HSE predicts that GdTlS₂ in #166 has a net spin moment of 1.8 μ_B/atom.

r²SCAN+rVV10 gives layered LiCoO2 in R-3m (+3.6% uniaxial strain along [1-100]) an atomic volume of 8 Å³ per atom. Experimentally, unstrained LiCoO2 (R-3m) has a volume of 8.06 Å³/atom (diffraction).

GGA-PBEsol predicts that BaNi₂P₂ in #139 (at 4.5 GPa) has a DOS within ~0.2 eV of E_F of 0.726 states/eV per atom.

GW (G₀W₀@r²SCAN) gives LaSeCl in #62 (on the lattice of LaTeCl) a calculated bandgap of 3.2 eV.

N12 gives Cu₂HgSnS₄ in #121 (remark: without LO-TO splitting) a highest Γ-point phonon frequency of 345 cm-1.

vdW-DF-cx gives AlZn₃ in #166 an enthalpy of formation of 0.0 eV atom⁻¹.

EAM (force field) predicts that NiAu₂ in #139 (remark: without LO-TO splitting) has a highest Γ-point phonon frequency of 193 cm-1.

TPSS predicts that Mg₃SnO in #221 has an atomic volume of 17 Å³ per atom.

GGA-PBEsol predicts that KLiO in #129 has a static ε_r of 10.

DFT-LDA gives TbRu₂B₂ in #139 (-1.5% uniaxial strain along [110]) a DOS within ~0.2 eV of E_F of 2.023 states/eV per atom, a spin polarisation near the Fermi level of -71.56 % and a maximum site-projected spin moment of 5.911 μ_B.

r²SCAN predicts that SrHgSi in #194 (remark: without LO-TO splitting) has a highest Γ-point phonon frequency of 260 cm-1.

AM05 predicts that CsAgPbF6 in P312 has an atomic volume of 23 Å³ per atom.

DFT-LDA predicts that rutile GeO2 in P42/mnm (-1% uniaxial strain along [110]) has a static ε_r of 13. In experiments on unstrained GeO2 (P42/mnm), the static permittivity is 14.5 (single crystal, in the basal plane, infrared reflectance).

HSE gives NbPd₂Sn in #225 (remark: doubtful: it includes the strain energy of another functional's geometry) an enthalpy of formation of -0.5 eV atom⁻¹.

GGA-PBEsol predicts that Cs2WO2S2 in C2/c has an electron effective mass of 1.49 m0.

vdW-DF3-opt2 gives Mg₂CdZnO₄ in #115 (at 8 GPa) an atomic volume of 12 Å³ per atom.

PET-OMAD-S (machine-learned potential) predicts that NbAu in #67 has an enthalpy of formation of -0.1 eV atom⁻¹.

r²SCAN+D3(BJ) predicts that CdI2-type HfSe₂ (-1% uniaxial strain along [0001]) has a frequency of the lowest Γ-point optical mode (negative values denote imaginary frequencies) of 107.2 cm-1, a mean phonon thermal conductivity κ_ph at a temperature of 300 K of 9.211 W/m-K, a κ_ph(300 K) perpendicular to the c axis of 12.44 W/m-K, a κ_L,c(300 K) of 2.761 W/m-K and an orientation-averaged phonon thermal conductivity at room temperature for isotopically pure material of 9.313 W/m-K.

r²SCAN-L gives Ga₂Al₂BN₅ in #160 an electron effective mass of 0.30 m0.

r²SCAN+SOC predicts that TiPt2Cu in I4/mmm has an atomic volume of 14 Å³ per atom.

HISS gives MgZr2Rh in P4mm (at 4.5 GPa) (remark: without LO-TO splitting) a highest Γ-point phonon frequency of 312 cm-1.

vdW-DF2 gives Cd₄SnSb in #123 a calculated bandgap of 0.0 eV.

r²SCAN gives Sr2Mg4BiSb3 in Amm2 an atomic volume of 30 Å³ per atom.

HSE12 gives MgCd₃SeSTe₂ in #6 a calculated bandgap of 1.9 eV.

GGA-PBEsol gives LiY₂AuO₂Te₂ in #115 (+1.6% uniaxial strain along [100]) a frequency of the lowest Γ-point optical mode (negative values denote imaginary frequencies) of 36.41 cm-1.

r²SCAN predicts that La2Al2Te in R-3m has a ρλ figure of merit for c-axis transport of 37.41 10⁻¹⁶ Ω m².

GGA-PBEsol predicts that TaCrC in #156 has a frequency of the lowest Γ-point optical mode (negative values denote imaginary frequencies) of 202.3 cm-1.

BEEF-vdW gives MoPt₃ in #123 an enthalpy of formation of -0.2 eV atom⁻¹.

r²SCAN gives SnSi₂Ge₃ in #156 (remark: without LO-TO splitting) a highest Γ-point phonon frequency of 394 cm-1.

PBEsol+DMFT predicts that BaPtNiAs₂ in #119 has a largest long-lived d-shell local moment in the paramagnetic state of 0.130 μ_B, a largest equal-time local magnetic moment of any d shell of 1.002 μ_B and a quasiparticle mass enhancement factor m*/m_b of 1.221.

r²SCAN predicts that B₃As₂Sb in #44 (+2.4% biaxial strain in the (010) plane) has an E_strain of 16.59 meV/atom and an average of the two in-plane principal stresses (tension taken as positive) of 7.081 GPa.

r²SCAN+D3(BJ)-ATM gives Ta2NbMo3C3 in P3m1 an atomic volume of 13 Å³ per atom.